| Crystal | Space group | Case | measured | Theory | Remark | Result |
|---|---|---|---|---|---|---|
| BaCaTa2O6 | P4/mmm | at 3 GPa | - | PET-MAD-S 1.6 (machine-learned potential) | - | mean atomic volume 13 A^3/atom |
| GeBi2Sb2Te7 | P-3m1 | +0.5% biaxial strain in the (0001) plane | - | HSE06@PBE | doubtful: the step to a band edge, which was taken from another method's bands, may not hold here | theoretical VBM–CBM gap 0.4 eV |
| BN | P63/mmc | - | Young's modulus = 35 GPa (hexagonal, ceramic, hot-pressed, perpendicular direction), C11 = 811 GPa (hexagonal layered, inelastic x-ray scattering), C12 = 169 GPa (single crystal, 300 K); BN (cubic (c-BN), F-43m): shear modulus = 405 GPa | rVV10 | - | GH 89.92 GPa; Young's modulus (Voigt–Reuss–Hill average) 220.6 GPa; c11 859.1 GPa; c12 189.7 GPa; c13 -3.06 GPa |
| ilmenite NaBiO3 | - | - | - | DFT-LDA | doubtful: it includes the strain energy of another functional's geometry | ΔHf -1.4 eV per atom |
| La5YO9 | R3 | - | - | HSE06@PBE | - | theoretical VBM–CBM gap 5.7 eV |
| tetragonal SrZrO3 | I4/mcm | - | - | hybrid DFT (HSE06) | - | theoretical VBM–CBM gap 5.3 eV |
| CSi3O8 | C2/m | - | - | revTPSS | - | theoretical Eg^dir 3.057 eV |
| Pb2ZnTe3 | I4/mmm | at 2 GPa | - | DFT (PBEsol) | doubtful | mean density of states in a window of roughly ±0.2 eV centred on EF 0.097 states/eV per atom |
| AgCuI2 | P3m1 | - | - | DFT (PBEsol) | - | mean atomic volume 30 A^3/atom |
| LaIr3 | R-3m | +1% uniaxial strain along [1-100] | unstrained LaIr3 (R-3m): band gap = 0 eV (a metal, no gap) | DFT (PBEsol) | - | theoretical VBM–CBM gap 0.0 eV |
| InGaAl2N4 | Cm | +2.4% uniaxial strain along [010], other dimensions held | - | DFT (PBEsol) | without LO-TO splitting | top zone-centre optical mode 698 1/cm |
| LaAgOS | P3m1 | - | LaAgOS (P4/nmm): volume = 18.74 Å³/atom (diffraction) | MACE-MPA-0 (machine-learned potential) | doubtful | mean atomic volume 22 A^3/atom |
| Zn6S2SeTe3 | Cm | - | - | BLYP | doubtful: it includes the strain energy of another functional's geometry | ΔHf -0.6 eV per atom |
| ZrSi6C7 | R3m | - | - | B3LYP | - | theoretical Eg^dir 2.068 eV |
| PbSi7C8 | P3m1 | - | - | DFT (PBE) | - | ΔHf 0.1 eV per atom |
| VTe2 | - | two-dimensional (2D) nanosheet, on the lattice of CrTe2 | - | DFT (PBE) | - | mean density of states in a window of roughly ±0.4 eV centred on EF 0.867 states/eV per atom; largest local spin magnetic moment μ_spin 1.516 Bohr magnetons |